Task: estimate the GGA-PBEsol result for TiIr3O8 in Cmmm (-1% uniaxial strain along [001]) (remark: doubtful: the average over energy may be far from the value at the Fermi level itself, and can even change the other way).
Answer: N(E) within ~0.4 eV of E_F 0.405 states/eV per atom

Q: What does mBJ give for In1 Te1 in Pnnm, #58 (remark: doubtful: the gap is so narrow that the bands may be crossed or inverted)?
A: The theoretical band gap is 0.1 eV.
In the lab, In1 Te1 (I4/mcm) shows a band gap of 0.22 eV (polycrystal, optical absorption).

Q: What does GGA-PBEsol give for InAl2AsSb2 in Cm?
A: The speed of sound (longitudinal, polycrystalline) is 4.415 km s⁻¹, the S-wave velocity of the polycrystalline material is 2.446 km s⁻¹ and the Debye temperature derived from elastic moduli is 265.6 K.

Q: What does LDA give for Bi3 Sb1 Te6 in R3m, #160?
A: The theoretical direct gap E_g,dir is 0.152 eV.

Q: What does PET-OMat-S (machine-learned potential) give for Al2 La1 O6 Y1 in I-42m, #121 (-3% isotropic strain within the (001) plane)?
A: The elastic strain energy is 21.21 meV per atom and the avg. in-plane stress (+ = tension) is -11.17 GPa.

Q: What does rev-vdW-DF2 give for 2H-WTe2 in P63/mmc?
A: The bulk elastic modulus is 40 GPa.

Q: What does r2SCAN+D3(BJ) give for ZrSnSe4 in P-3m1 (+2% biaxial strain in the (0001) plane, other dimensions held)?
A: The elastic strain energy is 8.594 meV per atom and the avg. in-plane stress (+ = tension) is 2.611 GPa.

Task: estimate the GGA-PBE result for O2 Rh1 S2 Sr2 in Imm2, #44.
Answer: length of lattice vector a 4.018 Å, b 4.546 Å, c-axis lattice parameter 14.32 Å, density 4.750 g/cm^3, mean NN distance 2.291 Å and shortest center-to-vertex distance in the S coordination polyhedron 2.350 Å